* SnSi4Ge2C in Cm, biaxially strained by -3% in the (001) plane: DFT (PBEsol) volume 18 Å³/atom
* Sr2Au3Ge in R-3m, biaxially strained by -0.75% in the (0001) plane: DFT (PBEsol) volume 22 Å³/atom
* HfTeHBr in Cm: rVV10 volume 21 Å³/atom
* Cs2Sn2PSb in P3m1: DFT (PBEsol) volume 36 Å³/atom
* La2Ni3Ge in P-6m2, biaxially strained by +0.5% in the (0001) plane: HISS+SOC volume 20 Å³/atom
* Ca3Zn2P4 in C2/m: DFT (PBEsol) volume 20 Å³/atom
* AlBiO3 in C2/m: SevenNet-0 (machine-learned potential) volume 12 Å³/atom
* Mg2SiO4 in Cmc21: r2SCAN meta-GGA volume 9 Å³/atom; vs experiment: Mg2SiO4 (Pnma): volume = 10.37 Å³/atom (diffraction)
* BeZn2Te3 in P3m1, at 0.5 GPa: LDA+U volume 25 Å³/atom
* Sr2BiF2 in I4/mmm: DFT (PBEsol) volume 23 Å³/atom
* Ba2LuFeO6 in Fm-3m: LC-ωPBE (remark: not the ground state) volume 13 Å³/atom
* YPdAl2 in Cmcm: SevenNet-l3i5 (machine-learned potential) volume 19 Å³/atom
* Pd9CdIn2 in P-3m1: r2SCAN meta-GGA volume 16 Å³/atom
* BaSrPdAg in Amm2, +1% biaxial strain in the (001) plane: r2SCAN meta-GGA volume 32 Å³/atom
* Ba2Ag2SeTeF2 in P4mm, -1.5% biaxial strain in the (100) plane: r2SCAN meta-GGA volume 23 Å³/atom
* Zr2PbGeS6Se2 in Cm, at 6 GPa: PET-OMat-S+D3(BJ) (machine-learned potential) volume 20 Å³/atom